With r2SCAN meta-GGA, we obtain for TlIn11Th2(BO3)14 in R-3 a volume of 11.4 Å³ per atom.
With r2SCAN meta-GGA, we obtain for the copper hafnium tantalum oxide Cu3HfTa6O19 in P6_3/m a volume of 11.9 Å³ per atom.
With r2SCAN meta-GGA, we obtain for the copper nickel gallium telluride Cu4NiGa3Te8 in P-4 a largest atomic moment of 1.02 μB and a lead of parallel spins over the best other order of -45 meV per magnetic atom.
With r2SCAN meta-GGA, we obtain for the (0001) surface of Zr3O2 in R-3c a surface energy of 1.76 J/m².
With r²SCAN+rVV10, we obtain for Sr2MnO3I in P4/nmm (remark: the magnetic order is undecided) a largest atomic moment of 3.26 μB, a magnetisation of 0.37 T, a size of the spin polarisation at Fermi level of 100 % and a lead of parallel spins over the best other order of 0.0 meV per magnetic atom.
Calculations on the barium scandium ruthenium germanide BaSc4Ru2Ge in Cmcm with r²SCAN+rVV10 yield a theoretical band gap of 0.00 eV.
With r²SCAN+rVV10, averaged at 300 K, we obtain for zinc-blende CdTe in F-43m a mean hole mass of 0.57 mₑ. As measured, it has a hole mass of 0.72 mₑ (of the heavy hole).
Calculations on SrBe3O4 in P-62c with HSEsol yield a theoretical least direct gap of 5.65 eV, a density of 3.74 g/cm³ and an energy above competing phases of -6 meV/atom.
With r2SCAN meta-GGA, we obtain for the strontium bismuth oxide SrBiO3 in C2/m a formation energy of -1.98 eV per atom.
Calculations on the strontium titanium nitride Sr2Ti6N9 in P-31m with r2SCAN meta-GGA yield a density of 4.87 g/cm³, an energy above competing phases of 69 meV/atom, a cohesive energy of 6.02 eV/atom and a states at Fermi level of 0.20 per eV per atom.
Calculations on Cu16SiB15NSe31 in P1 with r²SCANh yield a formation energy of -0.24 eV per atom.
With r²SCAN+rVV10, we obtain for the sodium zirconium tin sulfide Na2ZrSnS4 in P2/c a theoretical least direct gap of 1.38 eV.
Calculations on the (100) surface of Ca2Pd6B in Fm-3m with r2SCAN meta-GGA yield a surface energy of 1.48 J/m².
Calculations on a (310)-oriented surface of titanium germanide Ti3Ge in I-4 with r2SCAN meta-GGA yield a surface energy of 1.91 J/m².
Calculations on GeOsSe in P2_1/c with r²SCAN+rVV10 yield a bulk modulus of 159 GPa.
With r2SCAN meta-GGA, we obtain for RbBaTa2Nb3O9 in P4mm a formation energy of -2.73 eV per atom.